Formula	Space group	Case	Method	Remark	Result	measured
K2GeH2	P-1, triclinic	-	DFT-r2SCAN	-	formation enthalpy -0.12 eV atom⁻¹	-
Hf2Al5Si	P-4m2	(112) surface	DFT-r2SCAN	-	surface energy per unit area 1.58 J m-2	-
Mg2CdAs2	P-3m1, trigonal	-	HSE06 with spin-orbit coupling where it matters, at 300 K	-	hole density-of-states effective mass (HSE06) 1.82 m0	-
NaSr2Zr2TaN6	C2/m	-	DFT-HSE06	-	V/N 13.6 Å3/atom	-
PF3·2HF	P1, triclinic	-	DFT-HSE06	-	computed smallest valence-to-conduction band separation at the same k-point 7.71 eV	-
Cs2HgSiSe4	Fddd	-	DFT-r2SCAN	-	V/N 36.5 Å3/atom	-
Cu3AgP8	Pc, monoclinic	-	DFT-r2SCAN	-	calculated density 4.50 g cm⁻³; E_hull (compound itself excluded from the hull) 28 meV/atom; atomisation energy per atom 3.60 eV atom⁻¹	-
Ba9O8	I4/mmm, tetragonal	spin-orbit: if heavy	DFT-r2SCAN	-	ω_log (r2SCAN, with any SOC correction) 16.3 meV; λ⟨ω²⟩ (r2SCAN, with any SOC correction) 118 meV²	-
SrBe3O4	P-62c, hexagonal	temperature: 300	DFT-r2SCAN	-	κL along the highest-κ direction at 300 K (r2SCAN, BTE) 9.24 W m-1 K-1; directionally averaged lattice thermal conductivity κl at 300 K for a monoisotopic composition (Peierls–Boltzmann equation, r2SCAN) 9.14 W m-1 K-1; four-phonon scattering fraction for heat-carrying modes at 300 K from the Boltzmann transport equation with r2SCAN 7.9 %; mean free path above which phonons carry half of the heat at 300 K (Boltzmann transport, r²SCAN) 9.9 nm; lattice thermal conductivity along the a axis at 300 K from the Boltzmann transport equation with r2SCAN 9.24 W m-1 K-1; BTE-calculated b-direction phonon thermal conductivity κph at 300 K in r2SCAN 9.24 W m-1 K-1	-
IrB	F-43m, cubic	-	DFT-r2SCAN	-	modulus of elasticity in shear 43 GPa; E 122 GPa	-
Ca2CdAs2	Cmc2_1, orthorhombic	-	DFT-HSE06	-	V/N 25.7 Å3/atom	volume 25.44 Å³/atom (296 K, diffraction)
Tl5TiF9	Pmc21	-	DFT-r2SCAN	-	formation enthalpy -2.55 eV atom⁻¹	-
Sc4BiS2	Cmcm, orthorhombic	-	the Boltzmann equation for a metal (r2SCAN, scaled by Ziman's formula, with PBEsol's spin-orbit correction)	-	ρph(77 K) from Ziman's formula (r2SCAN, with any SOC correction) 12.07 μΩ cm	-
Re2Os	P63/mmc	(10-10) surface	r2SCAN+rVV10	-	surface energy per unit area 3.51 J m-2	-
MgGeN2	I-42d, tetragonal	temperature: 300, mass of: Ge, mass: 28.1	Boltzmann equation in the hybrid HSE06, with Ge's mass set to 28.1	-	direction-averaged lattice thermal conductivity κ_lat at 300 K from the HSE06 phonon BTE with one element's atomic mass altered 85.00 W m-1 K-1; κL along the highest-κL direction with one element's mass modified (BTE, HSE06, 300 K) 86.83 W m-1 K-1; lattice thermal conductivity along the least conductive direction at 300 K (BTE, HSE06, atomic mass of one element changed) 84.09 W m-1 K-1; HSE06 BTE anisotropy factor of κ_lat (max/min over directions) at T = 300 K with the mass of one atomic species changed 1.03; average κL without isotope scattering at 300 K (HSE06 BTE, one element's mass modified) 93.54 W m-1 K-1; average fractional linewidth Γ/ω at T = 300 K from the HSE06 phonon BTE with a fictitious mass for one atomic species 0.30 %	-
(001)-oriented Sc2Ti2MoIn surface	P4/mmm, tetragonal	-	DFT-PBEsol	-	surface energy per unit area 1.36 J m-2	-
ScAsS	P3m1, trigonal	spin-orbit: if heavy	anisotropic Eliashberg theory in r2SCAN	-	superconducting transition temperature from anisotropic Eliashberg theory in r2SCAN, including any correction for spin-orbit coupling 1.6 K	-
BaBe2P2	I4/mmm	-	DFT-r2SCAN	-	formation enthalpy -0.86 eV atom⁻¹	-
YbMg5Pd	Cmcm, orthorhombic	-	DFT-r2SCAN	-	net magnetic moment μ 0.00 μB per atom	-
LiBe5NOF12	P1	-	r2SCAN+rVV10	-	calculated density 2.23 g cm⁻³; E_hull (compound itself excluded from the hull) 22 meV/atom; atomisation energy per atom 4.99 eV atom⁻¹	-
(401)-oriented Bi2Mo3Te3 surface	C2/m, monoclinic	-	r2SCAN+rVV10	perhaps lowered by a distortion	surface energy per unit area 0.31 J m-2	-
CdBe4Te5	P-4m2, tetragonal	-	DFT-HSE06	-	computed smallest valence-to-conduction band separation at the same k-point 2.37 eV	-
CsNiPb4	I4/mcm, tetragonal	-	DFT-r2SCAN	-	rms group velocity of electrons at the Fermi energy 3.45 10⁵ m/s; intermediate-to-minimum plasma frequency ratio 2.6	-
Mg2Ga2(CN2)5	P-1	-	DD-r2SCANH with spin-orbit coupling	-	offset of the lowest direct gap above the band gap computed with DD-r²SCANH 0.03 eV	-
Ga3Ir4As3S6	R3	-	DFT-r2SCAN	-	V/N 18.2 Å3/atom	-
(11-20)-oriented LaPd2Cd3 surface	P6/mmm, hexagonal	-	DFT-r2SCAN	-	surface energy per unit area 0.90 J m-2	-
(111)-oriented AcIn3 surface	Pm-3m, cubic	-	DFT-PBEsol	-	WF 3.39 eV	-
Ti3GeO8	Cmmm, orthorhombic	-	r2SCANh	-	V/N 10.0 Å3/atom	-
MgCdIn2	F-43m	-	r2SCAN+rVV10, from the Fermi surface	-	average Drude plasma frequency 9.08 eV	-
3C-SiC	F-43m	-	DFT-r2SCAN	-	net magnetic moment μ 0.00 μB per atom	-
InSbTe	P-3m1	-	r2SCAN+rVV10	-	net magnetic moment μ 0.00 μB per atom	-
Cu5Te4	P-3m1, trigonal	-	DFT-r2SCAN	-	formation enthalpy -0.06 eV atom⁻¹	-